compound	space group	system	expt.	theory	average volume per atom [Å3/atom]
FrLi$_3$S$_2$	P$\bar{3}$m1, No. 164	-	-	PET-MAD-S 1.6 (machine-learned potential)	33.4
silicon carbide	Ama2, No. 40	-	SiC (R3m): volume 10.35 Å³/atom (diffraction)	PBEsol	11.1
rhenium nitride tetrachloride	I4, No. 79	at 6 GPa	-	LDA	17.7
rock-salt GeS	Fm-3m	-	GeS (Pnma): volume 20.54 Å³/atom (diffraction)	SG4	18.7